First-principles data

According to LDA, germanium on the phosphorus site in RaCd2P2 (P-3m1, No. 164) (1 out of 12) (remark: doubtful: the moment doesn't fit the electron count, so bands are partly filled on this k-mesh) has a total magnetization of the cell of 0.530 Bohr magnetons and a largest single-site spin moment (m_max) of 0.059 Bohr magnetons.
At the PBEsol+DMFT level, selenium on the sulfur site (site 1 of 2) in Mg5MnS6 (C2/m, No. 12) (16.7% Se substitution) shows a largest long-lived d-shell local moment in the paramagnetic state of 4.801 Bohr magnetons and a largest instantaneous d-shell magnetic moment of 4.822 Bohr magnetons.
According to HSE06, a (110)-oriented surface of Al2SiTe (I-42d, No. 122) (slab thickness = 14.7 Å) has a calculated Eg^dir of 1.312 eV.
According to r2SCAN, a sheet of Hf2ZrS4Se2 (C2, No. 5) (2-layer stack) has a hole conductivity effective mass (directional harmonic mean) of 0.255 m0.
According to HISS, a (111)-oriented surface of In3Sn (Pm-3m, No. 221) (slab thickness = 5.4 Å) (remark: doubtful) has an electron work function of 4.2 eV.
According to r2SCAN, Ag2CdGeTe2S2 (C2, No. 5) has an average volume per atom of 27 Å³ per atom.
According to LDA, the neutral aluminum self-interstitial in V3Ir4Al8 (Pm-3m, No. 221) (30-atom supercell) has an electronic density of states near the Fermi level (within about 0.4 eV) of 0.580 states/eV per atom, a spin polarization ratio near the Fermi energy of 46.09 %, a total magnetization of the cell of 13.66 Bohr magnetons and a largest single-site spin moment (m_max) of 1.849 Bohr magnetons.
According to TASK, a (100)-oriented surface of CsHgBrI2 (P21/m, No. 11) (slab thickness = 7.8 Å) has a calculated Eg^dir of 3.386 eV.
At the MACE-MPA-0 (machine-learned potential) level, zirconium on the hafnium site in HfTi4Al2C3 (R3m, No. 160) (1 out of 4) shows an energy of substitution of 0.0 eV.
At the r2SCAN+D3(BJ) level, a neutral calcium monovacancy in CaMgF4 (C2/c, No. 15) (24-atom supercell, referenced to the pure elements) (remark: doubtful: it includes the strain energy of another functional's geometry) shows a formation enthalpy of 14.8 eV.
At the GW (G0W0@r2SCAN) level, Se substituting for Sn in chalcopyrite ZnSnP2 (I-42d) (1 in 10) shows a calculated widest band gap in the vicinity of the Fermi level of 1.078 eV and a calculated ε(lowest unoccupied) − ε(highest occupied) of 1.078 eV. Measurements on undoped ZnSnP2 (chalcopyrite, I-42d) find a band gap of 1.6 eV.
According to PBEsol, a (100)-oriented surface of PtAu3In2 (C2/m, No. 12) (slab thickness = 19.0 Å) has a surface energy per unit area of 1.1 J m⁻².
At the r2SCAN level, MgFeAlO4 (Imma, No. 74) shows a largest single-site spin moment (m_max) of 4.059 Bohr magnetons.
According to PBEsol, Fe5NiB6 (Amm2, No. 38) has an electronic density of states near the Fermi level (within about 0.4 eV) of 0.697 states/eV per atom, a spin polarization ratio near the Fermi energy of -40.24 % and a largest single-site spin moment (m_max) of 1.033 Bohr magnetons.
At the PET-MAD-S 1.6 (machine-learned potential) level, TaRu2In (P4/mmm, No. 123) shows an arithmetic mean of the Voigt and Reuss shear moduli of 96.34 GPa, a Hill Young's modulus EH of 246.6 GPa, an elastic modulus C11 of 353.4 GPa, an elastic modulus C12 of 148.4 GPa, an elastic modulus C13 of 102.2 GPa and an elastic modulus C33 of 284.9 GPa.
According to LDA, a neutral F interstitial in InGa3N4 (I-42m) (32-atom cell, from the pure elements) (remark: doubtful: it includes the strain energy of another functional's geometry) has a formation enthalpy of 0.4 eV.
At the r2SCAN level, the (110) surface of AuBiO2 (P21/m) (9.2 Å film) shows a mean nearest-neighbour (NN) spacing of 2.036 angstrom, a geometric slab thickness excluding atomic radii of 9.206 angstrom and a smallest interatomic separation of 1.947 angstrom.
According to r2SCAN+D3(BJ), P substituting for Se (site 7 of 7) in Pt3ZrTeSe7 (P3m1) (1 in 21) has an energy of substitution of 0.2 eV.
At the TM level, stibnite Sb2S3 (Pnma) (remark: doubtful: it includes the strain energy of another functional's geometry) shows an E_f of -0.4 eV per atom. Measurements on it find a formation enthalpy of -36 kcal/mol, or -0.312 eV/atom (298 K).
According to SOGGA11, Ag2In9Pb (C2/m, No. 12) (distant pair) has an electronic density of states near the Fermi level (within about 0.4 eV) of 0.421 states/eV per atom.
According to PET-OMat-S+D3(BJ) (machine-learned potential), a neutral He interstitial in CsRbAuP (Ama2) (32-atom cell, from the pure elements) has a formation enthalpy of 0.2 eV.
At the AM05 level, a neutral oxygen monovacancy (site 4 of 4) in MgTiNb2O8 (C2, No. 5) (24-atom supercell, referenced to the pure elements) (remark: doubtful: it includes the strain energy of another functional's geometry) shows a formation enthalpy of 4.9 eV.
According to GAM, a (110)-oriented surface of HfFeB4 (Cmmm, No. 65) (slab thickness = 11.1 Å) has a calculated band gap of 0.0 eV.
According to HSE06, a neutral titanium monovacancy in Ti2TaNbC4 (Pmmm, No. 47) (32-atom supercell) has an electronic density of states near the Fermi level (within about 0.4 eV) of 0.187 states/eV per atom.